## Sc6Bi2SbS3 (C2/m, no. 12)
PBEsol results
N(E) within ~0.4 eV of E_F: 0.537 states/eV per atom

## Ni2In-type strontium fluoride (P63/mmc, no. 194), at 3 GPa
B3LYP results
theoretical E_g: 8.71 eV

## Ba2HfTaO6 (P4/mmm)
r2SCAN results
bulk modulus B_0: 185 GPa

## HgZn3S2Te2 (R3m, no. 160)
HSE06 results
theoretical E_g: 0.17 eV

## divanadium carbide (Pnma, no. 62)
PBEsol results
remark: doubtful
R(589 nm): 52.55 %
index of refraction at 589 nm: 3.774
589 nm extinction coefficient: 3.004
193 nm extinction coefficient: 2.451

## MgHg2Be2Te5 (I-4m2)
r2SCAN results
directional harmonic mean hole mass ⟨1/m_h*⟩⁻¹: 0.252 m_e

## digallium pentatelluride (I4/m, no. 87)
evGW0@r2SCAN results
theoretical smallest direct gap: 1.889 eV
measured: Ga2Te5 (I4/m): smallest direct gap = 1.36 eV (film, optical absorption corrected for scattering)

## Mg2CuGaSe4 (I-4, no. 82)
MS-B86bl results
effective mass of electrons: 0.16 m_e